Calculated properties

[HSE06] RbNbMo₂Se₆ (P6̄2m, no. 189): theoretical energy gap = 1.41 eV
[LDA] Pd₅PbSb (I4/mmm, no. 139): theoretical energy gap = 0.00 eV
[HSE06] calcium scandium silicate garnet: theoretical energy gap = 6.04 eV
[HSE06] Zn₁₅Hf₁₆RuO₄₈ (P1, no. 1): theoretical energy gap = 2.89 eV
[G0W0 with spin-orbit coupling] TiSn7O16 (Immm): theoretical energy gap = 3.74 eV
[HSE06] NiCu₈P₃ (P6₃, no. 173): theoretical energy gap = 0.00 eV
[r2SCAN] BaNb₂O₄ (Cmm2, no. 35): theoretical energy gap = 0.81 eV
[r2SCAN+rVV10] Sr₉Bi₂Te₆ (P2₁/c, no. 14): theoretical energy gap = 1.23 eV
[HSE06] strontium monogermanide (SrGe) (P2₁/c, no. 14): theoretical energy gap = 0.61 eV
[r2SCAN] GdAl₂₃GeSi₅O₄₈ (Pm, no. 6): theoretical energy gap = 4.59 eV
[r2SCAN] Ba₂Sc₈Ir₅Cu₃ (P4/nmm, no. 129): theoretical energy gap = 0.00 eV
[HSE06 with spin-orbit coupling] skippenite (Bi₂TeSe₂) (R3̄m, no. 166): theoretical energy gap = 0.40 eV; vs expt.: Bi2TeSe2 (alloy, R-3m): band gap 0.25 eV (ARPES at 10-80 K)
[HSE06] Ba₃₉RuO₄₀ (P4/m, no. 83): theoretical energy gap = 1.69 eV
[r2SCAN] Li₈SrPb₃Ge₄S₁₆ (I4̄m2, no. 119): theoretical energy gap = 2.76 eV
[r2SCAN+rVV10] Y2CuSi (Amm2): theoretical energy gap = 0.00 eV
[HSE06] Li₂TaNbO₆ (R3, no. 146): theoretical energy gap = 5.11 eV
[r2SCAN] Y₄PdGa₁₂ (Im3̄m, no. 229): theoretical energy gap = 0.00 eV
[HSE06] Sr2Al2O5 (Ima2): theoretical energy gap = 4.57 eV
[HSE06] TlCuZrS₃ (Cmcm, no. 63): theoretical energy gap = 1.55 eV
[r2SCAN] LiBaPd (P4/nmm, no. 129): theoretical energy gap = 0.00 eV
[HSE06] Cd₄TaNb₃O₁₄ (R3̄m, no. 166): theoretical energy gap = 3.56 eV
[HSE06] GdSc₂₂AlTe₁₂S₂₄ (Pmm2, no. 25): theoretical energy gap = 1.55 eV
[HSE06] Ta₃Co₃GaSiAs (C222₁, no. 20): theoretical energy gap = 1.34 eV
[HSE06+D3] Zn2SnSiAs4 (I-42m): theoretical energy gap = 0.86 eV
[DD-RSH-CAM with spin-orbit coupling] ZnSi₂CN₂ (P6₃mc, no. 186): theoretical energy gap = 5.53 eV
[GW (G0W0@r2SCAN)] Ca₂SnS₄ (Pnma, no. 62): theoretical energy gap = 4.18 eV; vs expt.: Ca2SnS4 (orthorhombic): band gap 2.32 eV
[HSE06] CaLaLuO₂F₄ (P3m1, no. 156): theoretical energy gap = 6.27 eV
[HSE06] Ir₂Si₂O₇ (C2/m, no. 12): theoretical energy gap = 2.89 eV
[HSE06] Zn₄Be₆Ge₃Si₇N₂₀ (Pm, no. 6): theoretical energy gap = 4.70 eV
[HSE06] TlGaTi₄O₁₀ (I4/m, no. 87): theoretical energy gap = 3.61 eV
[HSE06] Ca₃B₂N₄ (Pm3̄m, no. 221): theoretical energy gap = 3.21 eV
[HSE06] In₁₇PaMo₂TcO₃₆ (P1, no. 1): theoretical energy gap = 2.42 eV